RPA@r2SCAN gives HgPbTe2 in No. 123 an enthalpy of mixing ΔH_mix from the Fm-3m end members PbTe and HgTe of 57.89 meV atom⁻¹. PBEsol gives Cl substituting for O (site 1 of 2) in Mg2ScNbO6 in No. 146 (1 in 24) a substitution energy E_sub of 4.4 eV. PBEsol predicts that the (101) surface of Hf4NbZn5 in P4/mmm (6.5 Å film) has a work function φ of 4.1 eV. PET-OMAD-S (machine-learned potential) gives W3IrPtAl3 in No. 143 a formation energy from the elements of -0.2 eV/atom. r2SCAN predicts that Ba2Sr7 in No. 164 has a formation energy from the elements of 0.0 eV/atom. LDA predicts that Ga substituting for Sn in PtAu2Sn3 in R-3c (1 in 12) has a D(E) averaged from about 0.4 eV below to about 0.4 eV above EF of 0.392 states/eV per atom. r2SCAN predicts that Hf5Ta2C7 in No. 2 has a D(E) averaged from about 0.4 eV below to about 0.4 eV above EF of 0.190 states/eV per atom. vdW-DF gives neutral Mn on the Pt site in Nb2Mn3Pt in No. 166 (24-atom cell) a D(E) averaged from about 0.4 eV below to about 0.4 eV above EF of 1.185 states/eV per atom, a spin polarization near the Fermi level of -1.00 % and a largest local magnetic moment (spin contribution) of 1.312 μ_B. PBEsol predicts that a neutral Si vacancy in YOs2Si2 in I4/mmm (25-atom cell) has a D(E) averaged from about 0.4 eV below to about 0.4 eV above EF of 0.621 states/eV per atom. r2SCAN+SOC predicts that Nb substituting for Ti in Ti2WAl in No. 225 (1 in 16) has a D(E) averaged from about 0.4 eV below to about 0.4 eV above EF of 0.585 states/eV per atom. MS-PBEl gives Au substituting for Fe in WFeCo2 in No. 123 (1 in 8) a D(E) averaged from about 0.4 eV below to about 0.4 eV above EF of 0.704 states/eV per atom. r2SCAN gives a K2Ag2GeSe4(010) slab in No. 70 (10.2 Å film) a conduction band minimum below the vacuum level of 3.5 eV. r2SCAN predicts that a Ni2Cu(001) slab in No. 15 (4.0 Å film) has a work function φ of 4.8 eV. r2SCAN+SOC predicts that a RhAl8(100) slab in No. 139 (4.2 Å film) has a work function φ of 4.3 eV. r2SCAN+D3(BJ)-ATM predicts that a Mg5Bi(10-10) slab in No. 155 (6.4 Å film) has a work function φ of 3.5 eV. LDA predicts that a NaICl2(10-10) slab in No. 194 (7.6 Å film) has a computed E_gap of 1.3 eV. In experiments on LiGeSe2 (P-1), the band gap is 2.08 eV (UV-visible-NIR diffuse reflectance). HSE06 predicts that LiGeSe2 in No. 2 has a computed largest energy gap near the Fermi level of 2.034 eV and a computed E_gap (HOMO-LUMO) of 2.034 eV. MS-B86bl gives a neutral O vacancy (4-fold site) in Al3PO7 in R3m (33-atom cell, from the pure elements) a formation energy of 5.1 eV. r2SCAN predicts that Fe substituting for Ni in CoNiCuAl3 in No. 99 (1 in 4) (remark: doubtful: two programs disagree under PBEsol) has a total spin magnetic moment of the cell of 3.439 μ_B and a largest local magnetic moment (spin contribution) of 1.409 μ_B. PBEsol gives Pt substituting for Cu in L10 AuCu in No. 123 (1 in 16) a D(E) averaged from about 0.4 eV below to about 0.4 eV above EF of 0.297 states/eV per atom. r2SCAN predicts that A15 V3Sb has a D(E) averaged from about 0.4 eV below to about 0.4 eV above EF of 0.706 states/eV per atom. PBEsol predicts that ordered In0.5Ga0.5As0.5P0.5 in No. 1 has a V/N of 25 A^3/atom. PBEsol gives a TlAsTe2(11-20) slab in No. 160 (6.2 Å film) a surface formation energy of 0.3 J m⁻². r2SCAN predicts that Ga3AlBAs5 in No. 8 has a unit-cell parameter a of 12.86 Å, a b of 3.874 Å and a unit cell dimension c of 9.530 Å. PBEsol predicts that Gd substituting for Ag in trigonal silver fulminate (AgNCO) in R-3 (8.33% Gd) has an average distance from the impurity site to the 2 nearest atoms of 2.327 Å and a relative change in volume per atom of 2.613 %. r2SCAN+SOC gives a LaIrSn3(100) slab in No. 107 (4.8 Å film) a D(E) averaged from about 0.2 eV below to about 0.2 eV above EF of 0.762 states/eV per atom. r2SCAN predicts that a neutral Na vacancy in Na2RuF6 in P-31m (27-atom cell, from the pure elements) (remark: doubtful: the reference from which the result counts may be unsound) has a formation energy of 3.4 eV. r2SCAN predicts that Mg substituting for V in V2GaC in P63/mmc (1 in 16) has a unit-cell parameter a of 2.923 Å, a unit cell dimension c of 12.89 Å, an average distance from the impurity site to the 3 nearest atoms of 2.161 Å and a relative change in volume per atom of 1.327 %. HSE06 predicts that Si2CGe in No. 25 has a D(E) averaged from about 0.4 eV below to about 0.4 eV above EF of 0.054 states/eV per atom. HSE06 predicts that a Pd2Au2Cu(110) slab in No. 12 (7.1 Å film) has a work function φ of 4.8 eV. r2SCAN predicts that a neutral Co self-interstitial in IrCoPbO6 in No. 149 (27-atom cell) (remark: doubtful: the cells may be in different spin or electronic states, so their differences needn't come from the stated change) has a D(E) averaged from about 0.4 eV below to about 0.4 eV above EF of 0.343 states/eV per atom. r2SCAN gives As substituting for Te (site 2 of 2) in Pb4SnSe2Te3 in C2/m (1 in 9) (remark: doubtful: the cells may differ in a second way, such as a distortion that only some of them made, so their differences needn't come from the stated change) a substitution energy E_sub of 1.2 eV.